{"compound": "Ti2CGe MAX phase", "space_group": "P63/mmc", "system": "neutral C vacancy, 32-atom cell", "method": "r²SCAN", "mean outward displacement of first-shell atoms from the defect site [Å]": 0.059, "maximum atomic displacement in the host lattice [Å]": 0.060}
{"compound": "AlGaTeSe", "system": "sheet", "method": "HSEsol", "remark": "doubtful", "IP [eV]": 5.87}
{"compound": "monoclinic ordered Pt₂Ge₀.₂₅Si₀.₇₅", "space_group": "Pm", "method": "PBEsol", "electronic density of states near the Fermi level (within about 0.4 eV) [states/eV per atom]": 0.185}
{"compound": "hexagonal CdTe", "system": "(10-10)-oriented surface, 12.1-Å-thick slab", "measured": "CdTe (F-43m): ionisation energy = 5.8 eV", "method": "HSE06@PBE", "IP [eV]": 5.73}
{"compound": "rhombohedral ordered InSe₀.₅S₀.₅", "space_group": "R3m", "system": "sheet, layer count 1", "method": "PBE+D3(BJ)", "remark": "doubtful", "IP [eV]": 6.09}
{"compound": "zinc-blende HgSe", "space_group": "F-43m", "measured": "formation enthalpy = -46 kJ/mol (298 K, thermochemical tables)", "method": "PET-OMAD-S (machine-learned potential)", "E_f [eV/atom]": -0.20}
{"compound": "orthorhombic ordered Si₀.₇₅Ge₀.₂₅", "space_group": "Imm2", "system": "(010)-oriented surface, 12.9 Å slab, dangling bonds saturated with H", "method": "HSE06@PBE", "IP [eV]": 4.80}
{"compound": "WTiC2", "space_group": "P-6m2", "system": "neutral Ti-on-W antisite, 32-atom cell", "method": "PBEsol", "electronic density of states near the Fermi level (within about 0.4 eV) [states/eV per atom]": 0.361}
{"compound": "CdSb", "space_group": "Pbca", "system": "(001) surface, 17.1 Å film", "method": "MACE-MPA-0+D3(BJ) (machine-learned potential)", "specific surface energy [J/m2]": 0.52}
{"compound": "rhombohedral HgCdSTe", "space_group": "R3m", "system": "(11-20)-oriented surface, 4.4-Å-thick slab", "method": "revPBE", "electron affinity (EA) [eV]": 3.25}
{"compound": "CuPt-ordered In₀.₅Al₀.₅P", "space_group": "R3m", "system": "(11-20)-oriented surface, 4.0-Å-thick slab", "method": "r2SCAN+SOC", "electron affinity (EA) [eV]": 3.62}
{"compound": "ScAg2", "system": "(001) film, about 14 Å thick, with Cu for the outermost Ag", "method": "PBE", "average nearest-neighbor distance [Å]": 2.820, "z_max − z_min of the atomic positions [Å]": 11.43, "nearest-neighbour distance from a substitution site to the rest of the slab [Å]": 2.754}
{"compound": "trigonal TaSi₄C₅", "space_group": "P3m1", "system": "antimony-for-silicon substitution (site 1 of 4), 1/16 substitution", "method": "GFN1-xTB (tight binding)", "remark": "doubtful: the average over energy may be far from the value at the Fermi level itself, and can even change the other way", "electronic density of states near the Fermi level (within about 0.4 eV) [states/eV per atom]": 0.214}
{"compound": "rock-salt HfC", "space_group": "Fm-3m", "system": "(001)-oriented surface, 11.5-Å-thick slab", "method": "PBEsol", "electronic density of states near the Fermi level (within about 0.2 eV) [states/eV per atom]": 0.147}
{"compound": "BiTaSe₄", "system": "sheet", "method": "PBEsol", "work function Φ [eV]": 5.44}
{"compound": "Na3PaF8", "space_group": "I4/mmm", "system": "O substituting for F, 12.5% O", "method": "PBEsol", "theoretical width of the largest electronic gap close to EF [eV]": 2.665, "theoretical highest occupied to lowest unoccupied eigenvalue gap [eV]": 0.277}